DFT results

| compound | system | expt. | theory | V/N [Å³/atom] |
|---|---|---|---|---|
| 4H-SiC | started as P63mc | SiC (R3m): volume 10.33 Å³/atom (diffraction) | LDA | 10.2 |